Compound, Space group, System, Functional, Result, lab value
(0 1 0) wolframite-type scandium orthoniobate surface, -, 11.3 Å film, DFT (PBEsol), calculated min. direct gap 3.729 eV, "ScNbO4 (P2/c): optical gap = 4.8 eV (from a fit with excitons, not a Tauc plot, at room temperature, by diffuse reflectance, on a powder)"
YSc4N5, I4/m, "(100) surface, 7.2 Å film", HSE06 hybrid DFT, ionisation energy 4.01 eV, -